Within PBEsol, CoPtO₄ in I4₁md (non-spin-polarized) is found to have a volume of 9.7 Å³ per atom.
Within HISS, VCu₈ in I4/mmm (remark: not the ground state) is found to have a theoretical band gap of 0.00 eV.
Within rev-vdW-DF2, MoPtSe2Te2 in P-3m1 is found to have an energy of formation of -0.21 eV per atom.
Within r²SCAN, TaCoPd₆ in P-6m2 is found to have a largest spin moment on one atom of 2.315 μB.
Within HSE06, Pt₂Ge₃Se₅ in R-3m (at 12 GPa) is found to have a theoretical band gap of 0.00 eV.
Within MS0, Ag2Sb2MnS6 in C2/m is found to have a net moment of 0.41 μB per atom.
CoPd2 in Cmcm (spins up-up-down-down) was studied in r²SCAN, where its density of states within about 0.4 eV of the Fermi level equals 0.792 states/eV per atom, its largest spin moment on one atom equals 2.288 μB and its energy relative to the parallel start equals 80.41 meV per Co atom.
Within AM05, mercury(II) sulfide (HgS) in P4₂/mnm is found to have a volume of 27.2 Å³ per atom. Experimentally, HgS (F-43m) has a volume of 25.05 Å³/atom (diffraction).
MgAs₄O₈ in P-1 was studied in MACE-MPA-0 (machine-learned potential), where its lowest optical phonon at the zone centre (negative if imaginary) equals -93.83 cm⁻¹.
Ba₂SrSn₃O₉ in Cmmm was studied in HSE06, where its theoretical band gap equals 2.67 eV.
Within optB88-vdW, NaBrF₆ in R-3m is found to have an energy of formation of -1.57 eV per atom.
Within r²SCAN, Pd₅AuIn₄ in Immm is found to have a density of states within about 0.2 eV of the Fermi level of 0.334 states/eV per atom.
Zr2MnIr2RuAl2 in P-4m2 was studied in PBEsol, where its volume equals 15.0 Å³ per atom.
Pt₃PdGe₄ in Pm was studied in PET-OMat-S (machine-learned potential), where its energy of formation equals -0.47 eV per atom.
α-nickel(II) molybdate in C2/m (under biaxial strain of +2.4% in the (001) plane) was studied in GW (G₀W₀@r2SCAN), where its theoretical band gap equals 4.36 eV. Experimentally, unstrained NiMoO4 (monoclinic alpha-NiMoO4, C2/m) has a band gap of 2.35 eV (powder, UV-Vis absorption).
Rh₅Ni in P-3m1 was studied in PBEsol+SOC, where its density of states within about 0.2 eV of the Fermi level equals 1.431 states/eV per atom, its largest spin moment on one atom equals 0.465 μB and its largest orbital moment on one atom, in size equals 0.050 μB.
Within PBEsol, TaMoRuCo₄Rh in Amm2 (+3% axial strain in the [100] direction) is found to have a theoretical band gap of 0.00 eV.
Within MACE-MPA-0 (machine-learned potential), InHBr₂ in I4/mcm is found to have an energy of formation of -0.61 eV per atom.
Ba₄PBiO in I4mm was studied in MACE-MPA-0 (machine-learned potential), where its lowest optical phonon at the zone centre (negative if imaginary) equals 31.81 cm⁻¹.
Hf₄Co₂NiPt in Pm (at 5 GPa) was studied in r²SCAN, where its volume equals 16.0 Å³ per atom.
Within HSE12s, hexagonal niobium diboride (under biaxial strain of +3.6% in the (10-10) plane) is found to have a theoretical band gap of 0.00 eV. Experiment gives unstrained NbB2 (AlB2 type, P6/mmm) a band gap of 0 eV (a metal, no gap).
RbSbSeTe in R3m (fixed KSbSeTe cell) was studied in r²SCAN (remark: doubtful), where its hole mass (harmonic mean over directions) equals 0.608 m_e.
Bi2SbS2 in C2/m (+3% biaxial strain in the (001) plane) was studied in HSE06, where its lattice constant a equals 11.98 Å, its lattice constant b equals 4.302 Å, its lattice constant c equals 12.73 Å, its density equals 6.745 g/cm³, its mean distance to the nearest neighbour equals 2.617 Å and its shortest distance from Sb to its first shell of neighbours equals 2.823 Å.
BaSrZrTiO₆ in F-43m (+4.5% [001] uniaxial strain, lateral dimensions fixed) was studied in PBEsol (remark: doubtful), where its hole mass (harmonic mean over directions) equals 1.262 m_e.
MnCo₅Tl₆ in Cmmm was studied in PBEsol, where its theoretical band gap equals 0.00 eV.
Within HSE06, Cd₃Be₂Se₄Te in R3m (+3% axial strain in the [0001] direction) is found to have a theoretical band gap of 0.57 eV.
Within MACE-MPA-0 (machine-learned potential), BaBiSe₃ in P-1 is found to have a volume of 32.9 Å³ per atom. Experiment gives BaBiSe3 (P212121) a volume of 30.14 Å³/atom (diffraction).
Within PBEsol, HfTiRhAu₃ in P4mm is found to have an energy of formation of -0.63 eV per atom.
Within r²SCAN, SnPd₂Te₃Se₃ in P3m1 is found to have an energy of formation of -0.28 eV per atom.
MnCu₂ in Immm was studied in PBEsol+DMFT, where its largest lasting moment of a d shell in the paramagnet equals 3.475 μB and its largest instantaneous moment of a d shell equals 3.624 μB.
Al2In4SbPAs4 in Cm was studied in PBEsol, where its energy of formation equals -0.24 eV per atom.
PtAgCu6 in P4/mmm was studied in LDA (remark: doubtful), where its density of states within about 0.2 eV of the Fermi level equals 0.281 states/eV per atom.